Formula & Space group & System & Theory & ΔE$_f$ [eV atom⁻¹] & expt. \\
\hline
NaLaS2 & P63mc & - & r2SCAN+rVV10 & -2.1 & - \\
rhombohedral BaTiO$_3$ & - & - & r²SCAN & -3.4 & BaTiO3 (P4mm): formation enthalpy -1660 kJ/mol (298 K, Barin's thermochemical tables) \\
CaAuCd & No. 189 & - & r²SCAN & -0.7 & - \\
KNi$_2$P$_2$ & No. 139 & - & r2SCAN+rVV10 & -0.6 & - \\
NiCu4Al8 & R-3m & - & r²SCAN & -0.3 & - \\
Eu$_2$O$_2$Br & No. 12 & - & r2SCAN+rVV10 & -3.1 & - \\
W$_3$Se$_4$Br$_4$ & No. 156 & - & r2SCAN+rVV10 & -0.6 & - \\
Li$_2$In & No. 63 & - & GGA-PBE & -0.3 & - \\
YOI & No. 129 & - & r2SCAN+D3 & -3.0 & - \\
3R-TaSe$_2$ & No. 160 & - & r2SCAN+rVV10 & -0.9 & - \\
AgBiTe$_2$ & No. 227 & nonmagnetic calculation & r²SCAN & -0.2 & - \\
Nb$_4$FeGe & No. 124 & - & r²SCAN & -0.2 & - \\